## rhombohedral PbCdSeTe (space group R3m), under an applied pressure of 8 GPa
PBE results
a-axis lattice constant: 4.195 Å
length of lattice vector c: 20.32 Å
density: 8.463 g/cc
average nearest-neighbor distance ⟨dNN⟩: 2.883 Å
minimum distance from Te to its nearest neighbors: 2.941 Å
maximum first-shell Te–neighbour separation r_max: 3.109 Å

## orthorhombic BAl6PAs6 (space group Imm2)
PET-MAD-S 1.6 (machine-learned potential) results
lowest Γ-point phonon frequency excluding acoustic modes (imaginary reported as negative): 60.04 1/cm

## trigonal InGaPAs (space group P3m1), (0001) plane strained biaxially by +1.2%
PBEsol results
lowest Γ-point phonon frequency excluding acoustic modes (imaginary reported as negative): 50.68 1/cm

## B1 lead sulfide, (001) plane strained biaxially by -1.5%
PET-OMat-S (machine-learned potential) results
remark: without LO-TO splitting
highest optical phonon frequency at Γ: 76 1/cm
experimental value: unstrained PbS (Fm-3m): highest zone-centre phonon 65 cm⁻¹ (at 300 K)

## trigonal NbMoS3Se (space group P3m1)
GFN1-xTB (tight binding) results
density of states N(E) averaged over approximately EF ± 0.2 eV: 0.753 states/eV per atom
elastic modulus C11: 117.8 GPa
elastic modulus C12: 38.94 GPa
elastic modulus C13: 12.32 GPa
elastic modulus C33: 100.4 GPa
elastic modulus C44: -2.47 GPa

## trigonal InGaP2 (space group P3m1)
r2SCAN results
electron band mass: 0.11 mₑ
experimental value: InGaP2 (alloy, F-43m): electron mass 0.092 m_e (film, optically detected cyclotron resonance)

## monoclinic Pb3Ti2SnO9 (space group Cm)
PBEsol results
volume: 12.8 Å^3/atom

## BaTi2HfO6 (space group I-42m)
SevenNet-0 (machine-learned potential) results
volume: 12.1 Å^3/atom

## trigonal platinum disulfide (space group P-3m1)
LDA results
bulk modulus K: 86 GPa

## orthorhombic MnFePd3Co3 (space group Amm2)
optB88-vdW results
calculated VBM–CBM gap: 0.00 eV

## 4H-ZnS (space group P63mc), -4.5% biaxial strain in the (0001) plane
Stillinger-Weber (force field) results
volume: 19.1 Å^3/atom
experimental value: unstrained ZnS (4-layer polytype, P63mc): volume 19.81 Å³/atom (diffraction)

## AuInSn3 (space group Cc)
PET-MAD-S 1.6 (machine-learned potential) results
lowest Γ-point phonon frequency excluding acoustic modes (imaginary reported as negative): 35.89 1/cm